Simulation summary

V4SiC2 [Cmcm, no. 63] by DFT (PBEsol) -> net magnetic moment 0.00 μB/atom
tantalum oxide nitride (TaON) [I4_1md, no. 109], neutral V_{Ta} by r2SCAN meta-GGA -> change of the net moment by a vacancy 0.00 μB
Zr4CuC2N [R-3m, no. 166] by HSE06 hybrid DFT -> calculated band gap 0.00 eV
Ta2Mo3(107) slab [I4/mmm, no. 139] by r2SCAN+rVV10 -> surface energy 3.52 J/m2
MgSnAsP(013) slab [I2_12_12_1, no. 24] by r2SCAN meta-GGA -> surface energy 0.78 J/m2
PtAsBr [P4_2/mmc, no. 131] by r2SCAN meta-GGA -> density 7.72 g/cm³, energy above competing phases 2 meV/atom, cohesive energy 3.74 eV/atom, states at Fermi level 0.18 per eV per atom
La7Ag8RhO16 [R-3m] by B3LYP -> formation energy -2.21 eV/atom
ZrGeTe4 [Cmc21] by HSE06 hybrid DFT -> calculated least direct gap 0.74 eV, calculated band gap with spin-orbit coupling 0.51 eV; vs lab value: band gap 0.5 eV (photoresponse onset)
Be16Ge15BiAs32 [P-4, no. 81] by r2SCANh -> density 5.01 g/cm³, energy above competing phases 25 meV/atom
CuAlGeTe4 [I-4] by HSE06+D3 -> volume 27.7 Å³/atom
NbWB(061) slab [Cmcm, no. 63] by r2SCAN meta-GGA -> work function 4.60 eV
InGa2N3(010) slab [Cmc2_1, no. 36] by r2SCAN meta-GGA -> surface energy 1.68 J/m2
BeGeN2 [Pna21] by DD-RSH-CAM with spin-orbit coupling -> calculated excess of the least direct gap over the band gap by DD-RSH-CAM 0.00 eV
CaPbAl4O8 [Imm2, no. 44] by r2SCAN meta-GGA -> net magnetic moment 0.00 μB/atom
ordered CuIn0.0625Al0.9375Se1.5S0.5 [P1, no. 1] by B3LYP -> formation energy -0.94 eV/atom
SmHf2Rh3 [P4/mmm, no. 123] by r2SCAN meta-GGA -> volume 18.6 Å³/atom
AgCuSiTe3 [P21/m] by r2SCAN+rVV10 -> volume 23.8 Å³/atom
LaAuZnP2(0001) slab [P3m1, no. 156] by r2SCAN meta-GGA -> surface energy 0.56 J/m2
NaRh4As12 [Im-3, no. 204] by DFT (PBEsol) -> bulk modulus 127 GPa
Cu2MoO4 [Fddd, no. 70], As_{Mo} by r2SCAN, against HSE06's band edges -> defect's acceptor level, above the valence-band top 0.58 eV, defect's deepest level, from the nearer band edge 0.58 eV, peak of the defect's emission 1.66 eV, defect's classical barrier to capture 2.30 eV
Ba2Ru7O18 [P-1, no. 2], B_{i} by r2SCAN meta-GGA (remark: may include the filling of a band) -> binding energy of one added B atom 3.23 eV
MgV3O9 [C2/c, no. 15] by r2SCAN+U -> net magnetic moment 0.08 μB/atom
CoNi8 [P-3m1, no. 164] by r2SCAN meta-GGA -> shear modulus 109 GPa, Young's modulus 281 GPa
GdIrCu [Pnma], (210) surface, slab: large by r2SCAN meta-GGA -> adsorption energy of H2O by r2SCAN -0.85 eV, adsorption energy of NH3 by r2SCAN -0.97 eV, adsorption energy of H2O less that of NH3 by r2SCAN 0.12 eV